Simulation summary

According to DFT-r2SCAN, tin sulfide (SnS₂) in I-42d (remark: doubtful: it includes the strain energy of another functional's geometry) has an energy relative to the Fd-3m structure of 76.37 meV/atom.
Experimentally, K3NaO8S2 (aphthitalite, P-3m1) at ambient pressure has a refractive index of 1.492 (at 589 nm, along c). Experimentally, K3NaO8S2 (glaserite, P-3m1) at ambient pressure has a size of the birefringence of 0.006. At the DFT-PBEsol level, glaserite K₃NaO₈S₂ (pressure: 10 GPa) shows a lowest optical phonon at the zone centre (negative if imaginary) of 72.42 cm⁻¹, a mean electronic relative permittivity of 2.579, a long-wavelength refractive index (mean over directions) of 1.606 and a birefringence (extraordinary less ordinary index) of 0.025.
When unstrained Ti (P63/mmc) is measured, the volume is 17.66 Å³/atom (diffraction). At the vdW-DF-C09 level, hexagonal close-packed Ti (biaxially strained by -2.4% in the (0001) plane) shows a volume of 16.3 Å³ per atom.
At the MACE-MPA-0+D3(BJ) (machine-learned potential) level, Mo₃S₇TeW in P3m1 (biaxially strained by +2% in the (0001) plane) shows a volume of 19.0 Å³ per atom.
According to DFT-PBE, lutetium cobalt ruthenium boride (Lu₂CoRu₅B₄) in Cmmm (biaxially strained by +2% in the (010) plane) has a calculated band gap of 0.00 eV.
According to DFT (LDA), Ti2NbVS8 in Pmmm has a density of states within about 0.4 eV of the Fermi level of 0.520 states/eV per atom and a largest spin moment on one atom of 0.000 μB.
At the DFT-r2SCAN level, Al₃BN₄ in Cmc2₁ (remark: without LO-TO splitting) shows a highest zone-center phonon frequency of 877 cm⁻¹.
At the AM05 level, scandium copper indium oxide (ScCu₂InO₄) in C2/m (-2.25% biaxial (001) strain at constant perpendicular cell length) shows a calculated band gap of 1.37 eV.
Experimentally, O4TaY (P2/c) has a volume of 12.25 Å³/atom (diffraction). At the DFT-PBE level, M-O₄TaY shows a volume of 12.5 Å³ per atom.
According to DFT-PBE, a freestanding sheet of titanium tin selenide (TiSnSe₄) (in-plane εxx = εyy = +2.4%) has an energy relative to the unstrained cell of 9.065 meV/atom and a mean in-plane stress, positive in tension of 1.553 N/m.
At the DFT-PBE level, a freestanding sheet of tungsten telluride (WTe₂) shows a density of states within about 0.4 eV of the Fermi level of 0.221 states/eV per atom.
At the DFT (LDA) level, scandium yttrium aluminum oxide (ScYAl₂O₆) in P-3m1 (biaxially strained by +1.6% in the (11-20) plane) shows a calculated band gap of 3.76 eV.
At the DFT-r2SCAN level, molybdenum nickel silicide (MoNiSi) in F-43m shows a density of states within about 0.2 eV of the Fermi level of 0.466 states/eV per atom, a mean Fermi velocity of 1.907 10⁵ m/s, a spin polarisation near the Fermi level of 33.30 % and a largest spin moment on one atom of 1.402 μB.
According to DFT (LDA), GeTe in P6₃/mmc has a density of states within about 0.2 eV of the Fermi level of 0.157 states/eV per atom and a mean Fermi velocity of 6.468 10⁵ m/s.
At the DFT-PBEsol level, gallium aluminum arsenide (Ga₃AlAs₄) in Cm (biaxially strained by +0.5% in the (001) plane) (remark: without LO-TO splitting) shows a highest zone-center phonon frequency of 354 cm⁻¹.
At the DFT-PBEsol level, hafnium zirconium carbide (HfZrC₂) in R-3m (biaxially strained by -0.5% in the (0001) plane) shows a lattice constant a of 3.263 Å, a lattice constant c of 32.23 Å, a density of 9.846 g/cm³, a mean distance to the nearest neighbour of 2.310 Å, a shortest distance from Zr to its first shell of neighbours of 2.323 Å and a longest distance from Zr to its first shell of neighbours of 2.326 Å.